Q: What does r2SCAN+rVV10 give for Bi2CrTi4 [I4/mcm]?
A: The compression modulus is 76 GPa.

Task: estimate the phonons at Γ and the response to a field (r2SCAN+rVV10) result for AgCdGaTe3 [Cc] (temperature: 300, bands: hse06, carriers: electrons, doping: 19).
Answer: AMSET input static dielectric constant ε0 11.9 and ħω_po 20 meV

Task: estimate the HSE result for wurtzite-stannite copper zinc germanium sulfide [Pmn21].
Answer: calculated Eg (direct) 1.76 eV
As measured, it has a smallest direct gap of 2.38 eV (300 K, electrolyte electroreflectance).

Q: What does r²SCAN give for Ba2Bi2O5 [P21/c]?
A: The magnetic moment per atom is 0.00 μB per atom.

Q: What does r²SCAN give for Ag2GeS2Te(2 0 1) [Cc]?
A: The surface energy γ is 0.30 J/m^2.

Q: What does r²SCAN give for AsSe2Y3 [Immm]?
A: The ρph(300 K) along the best-conducting direction (r2SCAN, SOC-corrected where applicable) is 18.79 μΩ·cm.

Task: estimate the HSE result for BaGd2O4 [Pnma] (remark: without scattering by spins).
Answer: lattice contribution to the a-axis thermal conductivity at 300 K (HSE06 + BTE) 2.96 W/m·K, κL along b at 300 K (BTE, HSE06) 6.48 W/m·K, lattice thermal cond. κ_latt ∥ c (T = 300 K, HSE06, Boltzmann eq.) 2.56 W/m·K, direction-averaged LTC in the isotopically pure limit at 300 K (phonon BTE at the HSE06 level) 4.03 W/m·K and κph at 300 K along the most thermally conductive direction, from the BTE at the HSE06 level 6.48 W/m·K

Q: What does HSE give for Nb2O8ZnZr [P2]?
A: The calculated electronic band gap is 4.96 eV.

Task: estimate the Boltzmann equation in r2SCAN+rVV10 result for chalcopyrite lithium gallium telluride.
Answer: ratio of coherence conductivity κc to total lattice thermal conductivity κL at 300 K (BTE with the r2SCAN functional) 1.39 %, max/min LTC anisotropy at 300 K (DFT-r2SCAN + BTE) 1.36, lattice contribution to the thermal conductivity along the least conducting axis at 300 K, calculated by solving the BTE with the r²SCAN functional 5.33 W/m·K, r2SCAN BTE mode-averaged phonon linewidth normalized by frequency at 300 K 1.01 % and mean phonon thermal conductivity κph at 300 K calculated using r2SCAN with van der Waals corrections 5.97 W/m·K

Task: estimate the r2SCAN+D4 result for AlGeTe3 [R-3].
Answer: static dielectric constant ε0 14.1

Task: estimate the r²SCAN result for Nb2C (diniobium carbide) [Pnma].
Answer: λ⟨ω²⟩ (r2SCAN, with any SOC correction) 229 meV² and ω_log (r2SCAN, with any SOC correction) 26.0 meV

Task: estimate the HSE result for O4PbZn2 [Imma].
Answer: κph at 300 K along the most thermally conductive direction, from the BTE at the HSE06 level 8.92 W/m·K